* CoPd2PtTe6 (R-3, #148): HSE06 hybrid DFT formation energy -0.3 eV/atom
* HT-GePtTi (Pnma, #62), shear strain of +1.5% between the [001] and [100] directions: r2SCAN meta-GGA theoretical band gap 0.0 eV
* Au2Bi3 (P63/mmc): HSE06 hybrid DFT theoretical band gap 0.0 eV
* Ca2MnS3 (P-3m1): DFT (PBEsol) (remark: not the ground state) hole mass (harmonic mean over directions) 0.522 m_e, shear modulus (Hill average) 39.32 GPa, Young's modulus (Hill average) 99.36 GPa, elastic constant C11 119.9 GPa, elastic constant C12 46.13 GPa, elastic constant C13 45.59 GPa
* HgP4TeTl4 (R3m, #160): DFT-LDA (remark: without LO-TO splitting) highest zone-center phonon frequency 309 cm-1
* Pb2SSn4Te5 (P3m1, #156), uniaxially strained by -3% along [11-20]: HSE06 hybrid DFT theoretical smallest direct gap 0.592 eV
* Ni2Se3 (R-3m, #166): rVV10 lowest optical phonon at the zone centre (negative if imaginary) 56.96 cm⁻¹
* NaO4SbTl2 (I-4, #82): DFT (PBEsol) (remark: doubtful) mean electron effective mass 0.72 m_e
* BiMgN4SbZn (Pc, #7): HSE06 hybrid DFT onset of strong absorption (10 per μm) 2.413 eV, reflectance at 589 nm 27.75 %, refractive index at 589 nm 3.226, extinction coefficient at 589 nm 0.002, refractive index at 193 nm 2.171, extinction coefficient at 193 nm 1.494
* C18H14N2O2Se2 (P2_1/c, #14): SevenNet-0+D3(BJ) (machine-learned potential) formation energy -0.1 eV/atom
* Al3Ba7O2 (Cmmm, #65): DFT (PBEsol) density 4.808 g/cm³, mean distance to the nearest neighbour 2.851 Å, lattice constant a 5.244 Å, lattice constant b 25.95 Å, lattice constant c 5.453 Å, mean distance from the Al site to its 12 nearest neighbours 3.717 Å
* Sr2Cu2Cr2TeS5 (Pm): WC (remark: doubtful: it includes the strain energy of another functional's geometry) formation energy -1.0 eV/atom
* MgPd2Si2 (Cmcm, #63): r²SCAN-L density of states within about 0.4 eV of the Fermi level 0.300 states/eV per atom
* MgS4Se2Zn5 (P3m1, #156), pressure: 1 GPa: GW (G0W0@HSE06) theoretical smallest direct gap 3.325 eV
* HfV (Pm-3m, #221), ↑↑↓↓ spin order: OFR2 (remark: doubtful) energy relative to the parallel start -86.82 meV per V atom
* barium titanium selenide (I4/mcm, #140), lattice parameters set to BaZrSe3 values: HSE06 hybrid DFT theoretical smallest direct gap 0.668 eV; vs lab value: unstrained BaTiSe3 (P31c): band gap = 0.2 eV (lowest absorption edge in polarised infrared transmission)
* LiRbS2Zn (I-4m2, #119): RPA@r²SCAN (remark: doubtful: it includes the strain energy of another functional's geometry) formation energy -1.4 eV/atom
* CrP2Se6 (R3), -3% biaxial strain in the (0001) plane: HSE06 hybrid DFT net magnetic moment 0.2 μB/atom
* Pb4SnSe5 (R-3m), at 4.5 GPa: GW (G0W0@r²SCAN) (remark: doubtful: the gap is so narrow that the bands may be crossed or inverted) theoretical band gap 0.1 eV
* Ge2Sb2Se5 (P-3m1, #164), P-3m1 ordering, 14% unlike pairs: MACE-MPA-0 (machine-learned potential) (remark: doubtful: it includes the strain energy of another functional's geometry) formation energy -0.2 eV/atom
* S6Se4Sn3Ta2 (P3m1, #156), pressure: 1.5 GPa: rev-vdW-DF2 volume 22 Å³/atom
* monoclinic NbTe2 (C2/m): TASK density of states within about 0.2 eV of the Fermi level 0.389 states/eV per atom
* AlFe2Ti (P4/mmm, #123), ε_biax = -2.25% in the (100) plane: EAM (force field) lowest optical phonon at the zone centre (negative if imaginary) 169.8 cm⁻¹
* C7H4BrNO (P2_1, #4), pressure: 1 GPa: r²SCAN+D3(BJ) volume 11 Å³/atom; vs lab value: C7H4BrNO (P21) at ambient pressure: volume = 11.71 Å³/atom (100 K, diffraction)
* Co4Si5Ta (P4/mmm, #123): HSE06 hybrid DFT bulk modulus 237 GPa
* copper(I) cyanide (P6mm, #183), +2.4% (11-20) biaxial strain, out-of-plane dimension fixed: r2SCAN meta-GGA mean distance to the nearest neighbour 1.400 Å, shortest distance from N to its first shell of neighbours 1.169 Å, longest distance from N to its first shell of neighbours 1.169 Å
* Al2CuNi3 (P3m1, #156): EAM (force field) (remark: doubtful: it relaxed to a cell whose proportions differ from the given one's by over 8%; without LO-TO splitting) highest zone-center phonon frequency 299 cm-1
* Ti2NiSi2 (P4/mbm), on the lattice of Ti2IrSi2: HSE06 hybrid DFT density of states within about 0.2 eV of the Fermi level 0.360 states/eV per atom
* Ni6Zr7 (R-3m, #166): optPBE-vdW formation energy -0.4 eV/atom
* S4Se2V2W (P-6m2, #187): r²SCAN+D3(BJ) density 5.557 g/cm³, mean distance to the nearest neighbour 2.416 Å, lattice constant a 3.217 Å, lattice constant c 19.07 Å, mean distance from the V site to its 6 nearest neighbours 2.367 Å
* Al4CoGd2Sn2 (I4/mmm, #139): MACE-MPA-0 (machine-learned potential) shear modulus (Hill average) 49.76 GPa, Young's modulus (Hill average) 124.2 GPa, elastic constant C11 149.7 GPa, elastic constant C12 53.44 GPa, elastic constant C13 41.76 GPa, elastic constant C33 167.0 GPa
* Au2HgSSe3Si (Cm, #8): DFT (PBEsol) (remark: doubtful) hole mass (harmonic mean over directions) 0.456 m_e